According to HSE06@PBE, K3AuO (Pm-3m) has a calculated band gap of 1.87 eV.

At the DFT (PBEsol) level, YAgSn (P63mc) shows a density of 7.617 g/cm³, a mean distance to the nearest neighbour of 2.858 Å, a lattice constant a of 4.666 Å, a lattice constant c of 7.296 Å and a mean distance from the Ag site to its 7 nearest neighbours of 2.912 Å. In experiments on YAgSn (P63mc), a = 4.683, c = 7.372 Å (polycrystal, X-ray diffraction).

At the PBE+D3(BJ) level, rock-salt LiCl (Fm-3m) shows a bulk modulus of 37 GPa. Measurements on it find a bulk modulus of 29.8 GPa (rocksalt, 293 K).

At the PET-OMAD-S (machine-learned potential) level, B2 SiRu shows a bulk modulus of 250 GPa.

At the PET-MAD-S 1.6 (machine-learned potential) level, alpha-quartz SiO2 (P3121) (-1.5% biaxial strain in the (0001) plane) shows an energy relative to the unstrained cell of 1.641 meV/atom and a mean in-plane stress, positive in tension of -1.403 GPa.

According to r2SCAN meta-GGA, rock-salt CaS (#225) (at a pressure of 4 GPa) has a calculated smallest direct gap of 3.547 eV. As measured, CaS (NaCl type, Fm-3m) at ambient pressure has a smallest direct gap of 5.34 eV (single crystal, 2 K, direct gap at X point).

According to DFT (PBEsol), defect chalcopyrite ZnIn₂Se₄ has an elastic constant C44 of 25.33 GPa, a Poisson's ratio (Hill average) of 0.267, a longitudinal speed of sound in a polycrystal of 3.300 km/s, a transverse speed of sound in a polycrystal of 1.860 km/s and an elastic Debye temperature of 206.6 K.

According to PET-OMAD-S (machine-learned potential), GaBP2 (P-4m2) has a volume of 15.4 Å³/atom.

At the TPSS level, HfZrNi₂Sn₂ (#115) (remark: doubtful: it includes the strain energy of another functional's geometry) shows an energy of mixing from HfNiSn and ZrNiSn in the F-43m structure of 0.309 meV/atom.

According to PET-OMAD-S (machine-learned potential), alpha-Cr has a bulk modulus of 247 GPa. As measured, it has a bulk modulus of 162 GPa (bcc, polycrystal).

At the DFT (PBEsol) level, GaCl₃ (#167) shows a density of 3.509 g/cm³, a mean distance to the nearest neighbour of 2.381 Å, a lattice constant a of 5.978 Å, a lattice constant c of 16.15 Å and a mean distance from the Cl site to its 2 nearest neighbours of 2.381 Å. Experimentally, GaCl3 (phase not stated) has a density of 2.47 g/cm³ (298 K).

According to rev-vdW-DF2, BN (#187) ((0001) in-plane biaxial strain of -4.5%, no out-of-plane cell relaxation) has an energy relative to the unstrained cell of 137.4 meV/atom and a mean in-plane stress, positive in tension of -60.78 GPa.

At the DFT (PBEsol) level, Zr₄CN₃ (#221) shows a longitudinal speed of sound in a polycrystal of 8.225 km/s, a transverse speed of sound in a polycrystal of 4.849 km/s and an elastic Debye temperature of 698.0 K.

At the r2SCAN meta-GGA level, fluorite-type LuH2 (Fm-3m) (+2.25% biaxial strain in the (001) plane) shows a volume of 10.7 Å³/atom. When unstrained LuH2 (Fm-3m) is measured, the volume is 10.62 Å³/atom (diffraction).

According to r2SCAN meta-GGA, YS (#225) (with the lattice vectors of YSe) has a bulk modulus of 56 GPa. In the lab, YS (Fm-3m) shows a bulk modulus of 93 GPa (powder, high-pressure energy-dispersive XRD).

At the HSE06@PBE level, wurtzite GaN (#186) ((0001) in-plane biaxial strain of -2.25%, no out-of-plane cell relaxation) shows a calculated band gap of 3.48 eV. In experiments on unstrained GaN (2H, P63mc), the band gap is 3.39 eV (300 K).

According to DFT (PBEsol), face-centered cubic Ag has a volume of 16.6 Å³/atom. In the lab, it shows a volume of 17.06 Å³/atom (diffraction).

According to r2SCAN meta-GGA, InAlNSb (#160) (with the lattice vectors of InGaNSb) (remark: doubtful) has a mean Fermi velocity of 5.174 10⁵ m/s.

According to DFT-LDA, MoRuSi (#216) has a volume of 15.6 Å³/atom.

According to PET-OMAD-S (machine-learned potential), MgCN₂ (#12) has a volume of 10.8 Å³/atom.

According to DFT (PBEsol), CaGaGeH (#156) has an elastic constant C33 of 70.90 GPa, an elastic constant C44 of 39.54 GPa, a Poisson's ratio (Hill average) of 0.195, a longitudinal speed of sound in a polycrystal of 5.038 km/s, a transverse speed of sound in a polycrystal of 3.101 km/s and an elastic Debye temperature of 396.4 K.

According to PET-OMAD-S (machine-learned potential), L12 Pt₃Sn (at a pressure of 12 GPa) has a volume of 15.2 Å³/atom. In experiments on Pt3Sn (Pm-3m) at ambient pressure, the volume is 16.00 Å³/atom (diffraction).

At the DFT-LDA level, hexagonal close-packed Y shows a lowest optical phonon at the zone centre (negative if imaginary) of 86.31 cm⁻¹.

According to DFT (PBEsol), Ru₃Ni (#187) (remark: without LO-TO splitting) has a highest zone-center phonon of 285 cm-1.